DFT results

Within DFT-HSE06, a film, in (110) orientation, of ordered Cd0.5Zn0.5S (about 10 Å thick ({21-30} on the underlying hexagonal axes), with O for the outermost S) is found to have an ionization potential of 6.75 eV.

A neutral Cd vacancy (site 5 of 6) in Cd6SSeTe4 (space group Cm) (24-atom cell, from the pure elements) was studied in PET-MAD-S 1.6+D3(BJ) (machine-learned potential), where its formation energy equals 3.19 eV.

A (010) slab of AlGa4InSb6 (space group Cm) (6.5 Å film) was studied in DFT-HSE06, where its calculated smallest direct gap equals 1.624 eV.

Within DFT-r2SCAN, Br3RbV (space group P6_3/mmc) is found to have a lattice constant a of 7.454 Å and a lattice constant c of 6.451 Å. When it is measured, a = 7.408, c = 6.28 Å (diffraction).

Within vdW-DF-cx, Cu replacing Au (5-fold site) in Al4Au2SiY (space group P4/nmm) (1 in 8) (remark: doubtful: it includes the strain energy of another functional's geometry) is found to have a substitution energy of 0.72 eV.

Within BEEF-vdW, ordered WSnTe0.5S3.5 (space group P1) (remark: doubtful: it includes the strain energy of another functional's geometry) is found to have a formation energy of -0.27 eV/atom.

ordered Zr0.6Ti0.4S2 (space group C2/m) was studied in MACE-MPA-0+D3(BJ) (machine-learned potential), where its lowest optical phonon at the zone centre (negative if imaginary) equals 42.60 cm⁻¹.

A (100) slab of FeGeHf (space group P4/nmm) (9.6 Å film) was studied in SevenNet-l3i5 (machine-learned potential), where its surface energy equals 1.94 J/m2.